Computed values

Calculations on rubidium tetracyanoborate (RbBC4N4) in I41/a, tetragonal with r2SCAN yield a V/N of 18.5 A^3/atom.
Calculations on Rb3GdF6 in P-3m1 with r2SCAN+rVV10 yield a V/N of 19.1 A^3/atom.
Calculations on K2CrTcO6 (potassium chromium technetium oxide) in Fm-3m, cubic with r2SCAN yield a V/N of 11.4 A^3/atom.
In the lab, CsSmCdTe3 (Cmcm) shows a volume of 37.87 Å³/atom (293 K, diffraction). Calculations on CsSmCdTe3 (cesium samarium cadmium telluride) in Cmcm, orthorhombic with r2SCAN yield a V/N of 39.3 A^3/atom.
Calculations on Mn4Co2Si3 (manganese cobalt silicide) in Amm2, orthorhombic with r2SCAN yield a V/N of 12.1 A^3/atom.
Calculations on LaSc(BO3)2 in R-3, rhombohedral (spin-restricted) with r2SCAN yield a V/N of 11.8 A^3/atom.
With r2SCAN+U, we obtain for thallium manganese fluoride (TlMnF3) in Pm-3m, cubic a V/N of 15.3 A^3/atom.
With r2SCAN+U, we obtain for barium hexafluoronickelate(IV) (BaNiF6) in R-3m, rhombohedral a V/N of 13.5 A^3/atom.
With HSE06+D3, we obtain for PbPtS in P213 a V/N of 19.3 A^3/atom.
With r2SCAN+rVV10, we obtain for Cs2BaCaSb2 (cesium barium calcium antimonide) in P-4m2, tetragonal a V/N of 47.3 A^3/atom.
With r2SCAN, we obtain for RbPbLu4Te4 (rubidium lead lutetium telluride) in P63/mmc, hexagonal a V/N of 31.6 A^3/atom.
In the lab, Ag2HgO2 (P43212) shows a volume of 16.05 Å³/atom (diffraction). Calculations on Ag2HgO2 (silver mercury oxide) in I41/a, tetragonal with r2SCAN yield a V/N of 17.4 A^3/atom.